Q: What does PBEsol+DMFT give for orthorhombic Mo₂AsN (Pmm2)?
A: The max. long-lived d moment (PM state) is 0.165 μB, the instantaneous d-shell moment (maximum over sites) is 1.768 μB and the mass enhancement m*/m is 1.146.

Q: What does PBEsol give for tetragonal intermetallic MnSn₂ (I4/mmm) (remark: not the ground state)?
A: The elastic stiffness coefficient c33 is 62.25 GPa, the elastic stiffness coefficient c44 is -27.94 GPa and the maximum site-projected spin moment is 3.420 μB.
Experiment gives MnSn2 (I4/mcm) an ordered moment of 2.33 μB (for Mn, neutron diffraction).

Task: estimate the GAM result for trigonal intermetallic MgHf₂Ni₄Al (P312) (remark: doubtful: it includes the strain energy of another functional's geometry).
Answer: energy difference ΔE with respect to the P3̄m1 ordered configuration 0.084 meV atom⁻¹

Q: What does HSE06 give for triclinic Sn₄SiCGe₄ (P1) (at 4 GPa)?
A: The calculated energy gap is 0.79 eV.

Task: estimate the SevenNet-l3i5 (machine-learned potential) result for hexagonal intermetallic ZrNi₂Sn (P6₃/mmc) (remark: without LO-TO splitting).
Answer: highest optical phonon frequency at Γ 194 cm-1

Q: What does WC give for RuFeZn4 (Pmmm)?
A: The DOS within ~0.2 eV of E_F is 0.569 states/eV per atom, the DOS spin polarization near E_F is -32.63 % and the maximum site-projected spin moment is 2.114 μB.

Q: What does rVV10 give for C26H17F2NO4 (P-1) (at 6 GPa) (remark: without LO-TO splitting)?
A: The highest optical phonon frequency at Γ is 3257 cm-1.

Task: estimate the r2SCAN+rVV10 result for rhombohedral In₄SSe₃Te₂ (R3m) (on the lattice of Sb4SSe3Te2).
Answer: DOS within ~0.2 eV of E_F 0.154 states/eV per atom